Simulation summary

RaTe2 [C2/c] / mTASK / mean electron effective mass 0.16 electron masses
Na2In2TeSe3 [C2] / MACE-MPA-0 (machine-learned potential) / bulk modulus 24 GPa
AsSCl [P6₃mc] / GAM / mean electronic relative permittivity 8.285 / long-wavelength refractive index (mean over directions) 2.878
Ba₃SSe₂ [P3̄m1] / TASK / mean electron effective mass 0.44 electron masses
BaCdTiSe4 [P4/nbm] / SevenNet-0 (machine-learned potential) / volume 32.5 Å³ per atom
A15 trivanadium silicide, -2% uniaxial strain along [110] / r2SCAN meta-GGA / density of states within about 0.2 eV of the Fermi level 1.325 states/eV per atom / energy relative to the unstrained cell 0.731 meV/atom / uniaxial stress, positive in tension -2.568 GPa
MnTiSb [P4/nmm] / HSE06 hybrid DFT / volume 16.9 Å³ per atom
GaAlIn₂N₃As [Cm] / GGA-PBEsol / density of states within about 0.4 eV of the Fermi level 0.136 states/eV per atom / highest zone-centre vibration of the computed cell 578.5 cm⁻¹
Cu₅Ag [P4/mmm] / r2SCAN meta-GGA (remark: without LO-TO splitting) / highest zone-center phonon frequency 246 cm⁻¹
AuNaC₂ [P4/mmm] / HSE06 hybrid DFT / density 5.395 g/cm³ / mean distance to the nearest neighbour 1.803 Å / lattice constant a 3.795 Å / lattice constant c 5.214 Å
AuLi [Pmma] / HSE06 hybrid DFT / calculated band gap 0.00 eV
Mo4IrRh3 [I4/mmm] / HSE06 hybrid DFT / volume 14.3 Å³ per atom
Cd5S2Se2Te [Imm2] / M08-SO / calculated smallest direct gap 2.789 eV
Al₂GaN₃ [Imm2], at 12 GPa / HSE06 hybrid DFT / calculated band gap 4.58 eV [experimental value: Al2GaN3 (alloy, P63mc): band gap 4.87 eV (film, optical transmittance and reflectance)]
AgAuPd [I4mm] / SOGGA11 / calculated band gap 0.00 eV
platinum [Fm3̄m], +2% uniaxial strain along [001] / OFR2 / density of states within about 0.2 eV of the Fermi level 1.795 states/eV per atom / mean Fermi velocity 4.252 10⁵ m/s / Drude plasma energy (mean over directions) 8.807 eV / Drude plasma energy (in the basal plane) 8.819 eV / Drude plasma energy (along c) 8.785 eV / resistivity times mean free path, ρλ (mean over directions) 3.543 10⁻¹⁶ Ω m² [experimental value: unstrained Pt (Fm-3m): plasma energy 6.6 eV (300 K, infrared Drude fit); unstrained Pt (fcc, Fm-3m): plasma energy 5.15 eV (optical)]
barium indate [P4/mmm] / GGA-PBEsol (remark: doubtful: the gap is so narrow that the bands may be inverted) / hole mass (harmonic mean over directions) 0.846 m_e
Zn₃CdS₃Te [Cm] / revPBE0 / calculated smallest direct gap 1.931 eV
BaAgGa6 [P4/mmm] / vdW-DF3-opt2 / formation energy -0.32 eV per atom
magnesium boron nitride [P4/mmm] / GGA-PBEsol / volume 10.6 Å³ per atom [experimental value: Mg3BN3 (P63/mmc): volume 12.46 Å³/atom (diffraction)]
Cd₂NiRh [P4/mmm] / HSE06 hybrid DFT / elastic Debye temperature 312.1 K
Y2SbTe [P4/mmm] / r2SCAN meta-GGA / density of states within about 0.2 eV of the Fermi level 0.372 states/eV per atom / mean Fermi velocity 7.340 10⁵ m/s / Drude plasma energy (mean over directions) 4.396 eV / Drude plasma energy (in the basal plane) 4.387 eV / Drude plasma energy (along c) 4.415 eV / resistivity times mean free path, ρλ (mean over directions) 19.97 10⁻¹⁶ Ω m²
B2 MnNi / DFT-LDA / volume 11.4 Å³ per atom [experimental value: volume 13.23 Å³/atom (diffraction)]
AlTlCl₂F₄ [C2/m] / GGA-PBEsol / shear modulus (Hill average) 21.62 GPa / Young's modulus (Hill average) 50.13 GPa / Poisson's ratio (Hill average) 0.159 / longitudinal speed of sound in a polycrystal 3.322 km/s / transverse speed of sound in a polycrystal 2.115 km/s
SnCd₄Se₃Te₂ [R3m], on the lattice of Pb4SnSe3Te2 / r2SCAN meta-GGA (remark: doubtful: a control may not isolate what it is meant to, or may not be quite as described) / calculated smallest direct gap 0.552 eV
GaInSeTe [P3m1] / optB88-vdW (remark: without LO-TO splitting) / highest zone-center phonon frequency 262 cm⁻¹
AgYS₂ [P3m1] / HISS / calculated band gap 3.60 eV
HgAgFrS₂ [I4̄m2] / HSE12s / calculated smallest direct gap 1.268 eV
Ga₆PAs₂Sb₃ [P3m1] / r2SCAN meta-GGA / formation energy -0.30 eV per atom
B₃N₂P [I4̄m2] / PET-MAD-S 1.6 (machine-learned potential) / bulk modulus 252 GPa
BeK₂Cs₂As₂ [R3̄m] / HSE06 hybrid DFT / calculated band gap 1.37 eV
CoCa₂O₃ [P3̄m1] / HSE06 hybrid DFT / bulk modulus 135 GPa